Task: estimate the DFT (PBEsol) result for CoIr₃ (space group Pm3̄m, cubic) (+2.4% isotropic strain within the (001) plane).
Answer: theoretical band gap 0.00 eV

Q: What does DFT (PBEsol) give for Ti₅Ni₃ (space group P4/mmm, tetragonal)?
A: The formation enthalpy is -0.31 eV per atom.

Task: estimate the DFT (PBEsol) result for NbMoCr₂C₂ (space group Pm, monoclinic).
Answer: bulk modulus K 282 GPa

Q: What does DFT (PBEsol) give for GaVO₄ (space group P1, triclinic)?
A: The crystal density is 4.317 g/cm^3, the average nearest-neighbor distance ⟨dNN⟩ is 1.752 Å, the lattice constant a is 6.085 Å, the cell parameter along the b axis is 6.770 Å, the cell length c is 7.965 Å and the avg. 1NN shell distance (V site) is 1.983 Å.

Task: estimate the HSE06+D3 result for C₁₀H₂F₄O₂S (space group P1̄, triclinic).
Answer: mean atomic volume 12.1 A^3/atom
Experimentally, C10H2F4O2S (P-1) has a volume of 11.88 Å³/atom (120 K, diffraction).

Task: estimate the HSE06@PBE result for ZnTe (space group P63mc) (+2% biaxial strain in the (0001) plane).
Answer: theoretical band gap 1.89 eV
Experimentally, unstrained ZnTe (phase not stated) has a band gap of 2.25 eV (direct, mainly room-temperature values).

Task: estimate the r2SCAN meta-GGA result for Ga₂Al₅P₇ (space group R3m, rhombohedral) (uniaxially strained by +1% along [112̄0]).
Answer: direction-averaged hole mass mh (harmonic mean) 0.380 m_0, total energy per atom referenced to zero strain 0.862 meV per atom and axial stress under uniaxial loading (tensile positive) 1.376 GPa

Q: What does PET-OMat-S (machine-learned potential) give for Fe₂Co₃Ge (space group C2/m, monoclinic)?
A: The mean atomic volume is 11.6 A^3/atom.

Q: What does DFT (PBEsol) give for ZnInAsS (space group R3m, rhombohedral)?
A: The isotropic shear modulus μ (Hill approximation) is 26.84 GPa, the Young's modulus (Voigt–Reuss–Hill average) is 70.19 GPa, the elastic constant C11 is 100.3 GPa, the elastic constant C12 is 42.11 GPa, the elastic constant C13 is 36.80 GPa and the elastic constant C33 is 115.8 GPa.

Q: What does B3LYP give for ordered In₀.₂₅Ga₀.₇₅N (space group R3m, rhombohedral)?
A: The theoretical band gap is 2.12 eV.
In the lab, In0.25Ga0.75N (alloy, P63mc) shows a band gap of 2.55 eV (film, 105 nm, 295 K, optical transmission).

Task: estimate the HSE06 hybrid DFT result for MnSe₂ (space group R3̄m, rhombohedral) (using the MnS₂ cell parameters).
Answer: theoretical band gap 0.00 eV

Task: estimate the r2SCAN meta-GGA result for GeTiO3 (space group P4mm) (on the lattice of GeZrO3).
Answer: strong-absorption onset (α = 10 μm⁻¹) 3.090 eV, reflectivity at 589 nm 19.17 %, RI at 589 nm 2.558, 589 nm extinction coefficient 0.000, RI at 193 nm 2.627 and 193 nm extinction coefficient 1.648